We ran DFT (r2SCAN) on Mg2Rh in P4/mmm and found that its cell volume per atom is 19.4 Å3/atom.
When YSr₂AgS₄ in Cmmm is calculated with DFT (r2SCAN), the cell volume per atom is 24.9 Å3/atom.
We ran DFT (r2SCAN) on AuPd₃H in Pm3̄m and found that its cell volume per atom is 12.9 Å3/atom.
We ran r2SCAN+D4 on L-antimony(III) oxide fluoride in Pnma and found that its cell volume per atom is 16.4 Å3/atom. Experiment gives it a volume of 16.62 Å³/atom (diffraction).
When γ-disodium tetrafluoroberyllate is calculated with DFT (r2SCAN), the cell volume per atom is 12.3 Å3/atom. In experiments on it, the volume is 12.49 Å³/atom (diffraction).
When HgRbGeF₆ in I4/mmm is calculated with hybrid DFT (HSE06), the cell volume per atom is 37.6 Å3/atom.
We ran r2SCAN+D4 on ZrCdN₂ in P3m1 and found that its cell volume per atom is 13.8 Å3/atom.
We ran r2SCAN+rVV10 on KAs₂F₇ in Fmm2 and found that its cell volume per atom is 15.8 Å3/atom.
When VBaO₃F in Pnma is calculated with DFT (r2SCAN), the cell volume per atom is 14.2 Å3/atom.
When Ni₂TlS₃ in Cmcm is calculated with r2SCAN+rVV10, the cell volume per atom is 19.1 Å3/atom.
When ZrIr2B2 in P31 is calculated with DFT (r2SCAN), the cell volume per atom is 12.2 Å3/atom.
When AlLi₃Cl₆ in R3 is calculated with hybrid DFT (HSE06), the cell volume per atom is 19.3 Å3/atom.
We ran DFT (r2SCAN) on AgNO₃·H₂O in C2 and found that its cell volume per atom is 11.5 Å3/atom.
When bismuth(I) chloride in C2/m is calculated with r2SCAN+rVV10, the cell volume per atom is 31.2 Å3/atom.
When PbSnTa2S4 in P-3m1 is calculated with DFT (r2SCAN), the cell volume per atom is 21.5 Å3/atom.
We ran DFT (r2SCAN) on AlRbBr₄ in Pnma and found that its cell volume per atom is 36.5 Å3/atom.